(H3O)H2SO4(HSO4)·H2O (space group No. 1) by r2SCAN → average volume per atom 11 Å^3/atom; vs measured: H4SO5 (P21/c): volume 9.63 Å³/atom (160 K, diffraction)
Fe4Pt9Au3 (space group P4/mmm) by r2SCAN (remark: the magnetic order is undecided) → magnetic moment per atom 1.0 μB per atom
InOCl (space group Pmmn) by HSE06 → theoretical bandgap energy 3.8 eV
RbScTiO4 (space group No. 11) by r²SCAN+rVV10 → formation enthalpy -3.2 eV per atom
Zr5AgSb3 (space group No. 193) by HSE06 → theoretical bandgap energy 0.0 eV
LiFeTeBr (space group No. 129) by r2SCAN → magnetic moment per atom 0.0 μB per atom
FeVTe (space group No. 216) by PBEsol → average volume per atom 16 Å^3/atom
WFeSi (space group No. 63), non-spin-polarized by r2SCAN → formation enthalpy -0.2 eV per atom
L10 TiGa (space group No. 123) by PBE → average volume per atom 16 Å^3/atom
Sc3HfGeSi7 (space group Pmm2) by r2SCAN → theoretical density 4.79 g/cm³, decomposition energy ΔEd (compound minus competing phases) 52 meV atom⁻¹, energy of cohesion 5.11 eV per atom, electronic density of states at the Fermi level N(EF) 0.29 per eV per atom
CoSbTe (space group No. 14) by r²SCAN+rVV10 → theoretical density 8.26 g/cm³, decomposition energy ΔEd (compound minus competing phases) -32 meV atom⁻¹, energy of cohesion 3.63 eV per atom, electronic density of states at the Fermi level N(EF) 0.21 per eV per atom; vs measured: CoSbTe (marcasite type, Pnnm): density 8.11 g/cm³ (298 K, X-ray density)
La3O4 (space group No. 164) by PBEsol → theoretical density 6.37 g/cm³
YNiAl4Ge2 (space group No. 166) by PBE → magnetic moment per atom 0.0 μB per atom
Cs2K3AgAs2 (space group No. 194) by r²SCAN+rVV10 → magnetic moment per atom 0.0 μB per atom
CsCaRh4As4 (space group No. 123) by r2SCAN → average volume per atom 21 Å^3/atom
NaPb (space group R-3m) by r2SCAN → average volume per atom 28 Å^3/atom; vs measured: NaPb (I41/acd): volume 31.04 Å³/atom (diffraction)
CeFe2Si2 (space group No. 139) by r2SCAN → compression modulus 116 GPa
KAtF6 (space group No. 225) by PBE0 → average volume per atom 26 Å^3/atom
Fr2InBr5 (space group No. 123) by r2SCAN → average volume per atom 43 Å^3/atom
ScRh4Si2 (space group No. 136) by PBE → magnetic moment per atom 0.0 μB per atom
Nb3Au2 (space group No. 139) by r2SCAN → formation enthalpy -0.2 eV per atom
Ba2CuO2Cl (space group No. 164) by r²SCAN+rVV10 → formation enthalpy -2.3 eV per atom
LiHCO3 (space group No. 9) by DD-r²SCANH → theoretical bandgap energy 10.6 eV
ε-FeO(OH) (space group Pmn21) by r²SCAN+U+rVV10 → theoretical density 4.47 g/cm³, decomposition energy ΔEd (compound minus competing phases) -14 meV atom⁻¹; vs measured: FeO(OH) (goethite, Pnma): density 4.37 g/cm³ (from specific gravity)